rhombohedral Sr4Ca3MnO8 (R-3m) | r2SCAN + SOC | magnetic anisotropy constant 0.0027 MJ/m³ | magnetic anisotropy energy 0.0041 meV per magnetic atom
monoclinic AcNpO4 (C2/c) | r2SCAN+U | magnetisation 0.25 T
orthorhombic SrYAgTe2Se (Cmcm) | r2SCAN+rVV10 shifted to the HSE06 gap | theoretical onset above band gap 0.45 eV | onset of direct absorption at 10 per μm 2.84 eV | direct absorption at 589 nm 1.8 per μm | efficiency of an ideal solar cell 0.5 μm thick by direct absorption 16.3 %
tetragonal SrCu2Ga2 (I4/mmm) | DFT-r2SCAN | colour CIELAB (L*) 91 | colour CIELAB (a*) -2 | colour CIELAB (b*) 8 | colour CIELAB (C*) 9
orthorhombic NiAsSe (Pca21) | DFT-r2SCAN | mean interband ε2 from 800 to 2500 nm 20
Rb2PdF6 (P63mc) | DFT-r2SCAN | distance to the next valence band 0.00 eV
hexagonal Y3NiHg2In3 (P-62m) | DFT-r2SCAN | nearest neighbours (Ni–In) 2.73 Å | nearest neighbours (Hg–In) 2.97 Å | nearest neighbours (Y–Ni) 3.00 Å
trigonal La3In2Al (P-3m1) | DFT-r2SCAN | resistivity times mean free path along worst axis 52.0 ×10⁻¹⁶ Ω m²
tetragonal Na2Sc2Sb2O (I4/mmm) | DFT-r2SCAN | wavelength (dip in reflectance) 540 nm | reflectance (dip in reflectance) 26 %
ScNbGe (P4/nmm) | DFT-r2SCAN | permittivity at 633 nm (ε1) 4.2 | permittivity at 633 nm (ε2) 21
CsTlSeO3 (P-3m1) | r2SCAN + SOC | r2SCAN gap with the coupling 2.92 eV
monoclinic BaNi3(P2O7)2 (P21/c) | r2SCAN+U | elastic constant (C11) 160 GPa | elastic constant (C12) 57.5 GPa | elastic constant (C13) 73.3 GPa | elastic constant (C22) 146 GPa | elastic constant (C23) 58.9 GPa | elastic constant (C33) 211 GPa
orthorhombic Sc2PdGa3 (Fmmm) | DFT-r2SCAN | absorption of a small sphere in water (400 to 700 nm) 15 μm²/μm³ | absorption of a small sphere in water (700 to 1350 nm) 5.5 μm²/μm³
CaSc2Te4 (P2/m) | r2SCAN+rVV10 | gap slope with pressure -65.8 meV/GPa | theoretical gap slope with log volume 2.59 eV | theoretical least direct gap slope with log volume 2.59 eV | hydrostatic bulk modulus 39.3 GPa
cubic strontium pyrotantalate (Fd-3m) | r2SCAN shifted to the HSE06 gap | onset of direct absorption at 10 per μm 5.79 eV | direct absorption at 589 nm 0.00 per μm | efficiency of an ideal solar cell 0.5 μm thick by direct absorption 0.9 %
tetragonal HfNb2Mn3 (P4/mmm) | DFT-r2SCAN | volume 15 Å³ per atom
orthorhombic Zr3Rh2Ir (Cmmm) | DFT-r2SCAN | interband ε2 (0.5 eV) 70 | interband ε2 (0.75 eV) 33 | interband ε2 (1 eV) 24 | interband ε2 (1.25 eV) 18 | interband ε2 (1.5 eV) 12 | interband ε2 (2 eV) 9.0
orthorhombic scandium vanadate (Cmcm) | GW (G0W0 from r2SCAN) | theoretical least direct gap 5.25 eV | quasiparticle weight at valence top 0.74 | quasiparticle weight at conduction bottom 0.75 [experiment: ScVO4 (I41/amd): optical gap 3.49 eV (77 K, lowest band of the luminescence excitation spectrum)]
orthorhombic La2RuPd (Amm2) | DFT-r2SCAN | quadrupole coupling size (Pd) 186 MHz | highest NQR line (Pd) 54.3 MHz
spinel magnesium orthosilicate | r2SCAN shifted to the HSE06 gap | refractive index at long wavelengths 1.67 | electronic permittivity 2.78 | refractive index at 589 nm 1.68 | Abbe number 82 | onset of direct absorption at 1 per μm 7.08 eV | theoretical onset above band gap 0.10 eV [experiment: Mg2SiO4 (olivine): refractive index 1.651 (at 589 nm, mean index)]
Sr4MnAs4 (P42/nmc) | r2SCAN+rVV10 | bulk modulus 46 GPa
CeRhSi3 (I4mm) | DFT-r2SCAN | interband ε2 (0.5 eV) 61 | interband ε2 (0.75 eV) 41 | interband ε2 (1 eV) 31 | interband ε2 (1.25 eV) 34 | interband ε2 (1.5 eV) 30 | interband ε2 (2 eV) 24
triclinic C6H5O7PSSn2 (P-1) | r2SCAN+rVV10 | elastic constant (C24) -4.1 GPa | elastic constant (C25) -7.4 GPa | elastic constant (C26) -5.0 GPa | elastic constant (C34) -21.2 GPa | elastic constant (C35) -28.2 GPa | elastic constant (C36) 3.5 GPa
trigonal Sc2O2Se (P-3m1) | DFT-r2SCAN | bulk over shear modulus 1.79 | longitudinal sound speed 7.17 km/s | transverse sound speed 4.06 km/s | mean sound speed 4.51 km/s | Debye temperature 553 K | minimum lattice thermal conductivity 1.4 W/(m K)